Na3HF2 [Immm, No. 71], under uniaxial strain of +1.6% in the [001] direction, other dimensions fixed / DFT (r2SCAN) (remark: without LO-TO splitting) / top zone-centre optical mode: 841 cm-1
TaPd2 [Immm, No. 71], -0.75% equibiaxial strain in (100) / hybrid DFT (HSE06) / V/N: 15.5 A^3/atom; vs observed: unstrained TaPd2 (Immm): volume = 15.36 Å³/atom (diffraction)